Simulation summary

lithium hydroxide (R3m)
functional: PBE+D3(BJ)
shear modulus (VRH average): 27.44 GPa
E_VRH: 70.01 GPa
relative energy vs. the Cmcm polymorph: -12.44 meV per atom

AlSb (F-43m)
functional: r2SCAN+rVV10
shear modulus (VRH average): 32.01 GPa
E_VRH: 80.95 GPa
C11: 86.88 GPa
C12: 42.56 GPa
C44: 40.95 GPa
measured: shear modulus = 31.9 GPa, Young's modulus = 83 GPa (polycrystal, 298 K), C11 = 89.39 GPa (sphalerite, 300 K, ultrasonic wave propagation), C12 = 44.2 GPa (300 K), C44 = 41.5 GPa (300 K)

AgCu2In (Pm)
functional: SevenNet-l3i5 (machine-learned potential)
shear modulus (VRH average): 19.03 GPa
E_VRH: 53.65 GPa
Poisson's ratio (Hill): 0.410
longitudinal wave velocity of the polycrystalline aggregate: 3.697 km/s
aggregate shear-wave velocity VS: 1.446 km/s
Debye temperature from elastic constants: 193.8 K

In4AlN5 (R3m)
functional: PET-MAD-S 1.6 (machine-learned potential)
shear modulus (VRH average): 60.26 GPa
E_VRH: 159.2 GPa
C11: 243.1 GPa
C12: 102.7 GPa
C13: 86.41 GPa
C33: 298.4 GPa

Mo3SnS5Se3 (P3m1)
functional: PET-OMAD-S+D3(BJ) (machine-learned potential)
shear modulus (VRH average): 41.45 GPa
E_VRH: 103.3 GPa
C11: 195.2 GPa
C12: 54.35 GPa
C13: 20.52 GPa
C33: 87.19 GPa

Sn3Ge4Si5 (P3m1)
functional: GFN1-xTB (tight binding)
shear modulus (VRH average): 28.37 GPa
E_VRH: 74.14 GPa
C11: 103.7 GPa
C12: 41.43 GPa
C13: 38.87 GPa
C33: 131.5 GPa

Na2LiInP2 (P-4m2)
functional: DFT-PBE
shear modulus (VRH average): 22.85 GPa
E_VRH: 57.04 GPa
C11: 86.92 GPa
C12: 7.50 GPa
C13: 19.08 GPa

Pd2Ni2GeSi3 (Pm)
functional: MACE-MPA-0 (machine-learned potential)
shear modulus (VRH average): 61.55 GPa
E_VRH: 162.4 GPa

PtPd2NiSi2 (P-4m2)
functional: PET-OMat-S (machine-learned potential)
shear modulus (VRH average): 41.43 GPa
E_VRH: 114.9 GPa
C11: 227.7 GPa
C12: 134.2 GPa
C13: 144.2 GPa
C33: 219.5 GPa

ZrPt2NiGe4 (Pm)
functional: PET-OMat-S (machine-learned potential)
shear modulus (VRH average): 23.55 GPa
E_VRH: 66.30 GPa
Poisson's ratio (Hill): 0.408
longitudinal wave velocity of the polycrystalline aggregate: 3.872 km/s
aggregate shear-wave velocity VS: 1.528 km/s
Debye temperature from elastic constants: 200.1 K

Mg2GeSiO6 (R3)
functional: MACE-MPA-0 (machine-learned potential)
shear modulus (VRH average): 105.6 GPa
E_VRH: 263.9 GPa
C11: 372.1 GPa
C12: 131.5 GPa
C13: 70.46 GPa
C33: 309.6 GPa

SnSiO4 (F-43m)
functional: DFT-PBEsol
shear modulus (VRH average): 22.68 GPa
E_VRH: 63.65 GPa
C11: 124.3 GPa
C12: 101.9 GPa
C44: 36.24 GPa

GaAlP2 (P3m1)
functional: DFT-PBEsol
shear modulus (VRH average): 47.87 GPa
E_VRH: 121.1 GPa
C11: 155.8 GPa
C12: 57.02 GPa
C13: 41.03 GPa

RuNiSi2 (P21)
functional: MACE-MPA-0 (machine-learned potential)
shear modulus (VRH average): 85.28 GPa
E_VRH: 223.9 GPa
Poisson's ratio (Hill): 0.313
longitudinal wave velocity of the polycrystalline aggregate: 6.517 km/s
aggregate shear-wave velocity VS: 3.403 km/s
Debye temperature from elastic constants: 492.8 K

MgZnSe2 (R3m)
functional: PET-OMat-S+D3(BJ) (machine-learned potential)
shear modulus (VRH average): 19.70 GPa
E_VRH: 52.76 GPa
C11: 86.68 GPa
C12: 40.42 GPa
C13: 35.67 GPa
C33: 95.40 GPa

SnSi7C8 (P3m1)
functional: SevenNet-l3i5 (machine-learned potential)
shear modulus (VRH average): 116.1 GPa
E_VRH: 292.4 GPa
C11: 374.1 GPa
C12: 151.0 GPa
C13: 86.99 GPa
C33: 422.2 GPa